DFT results

Calculations on wurtzite boron phosphide (biaxially strained by +2% in the (0001) plane, cell otherwise fixed) with GLLB-SC yield a calculated minimum direct band gap of 3.218 eV. Measurements on BP (F-43m) find a smallest direct gap of 4.25 eV (film, photo- and electroreflectance).

Calculations on ScAsSe2Te (R3m) (keeping the ScSbSe2Te lattice) with PET-OMat-S+D3(BJ) (machine-learned potential) (remark: without LO-TO splitting) yield an ω_max(Γ) of 246 cm⁻¹.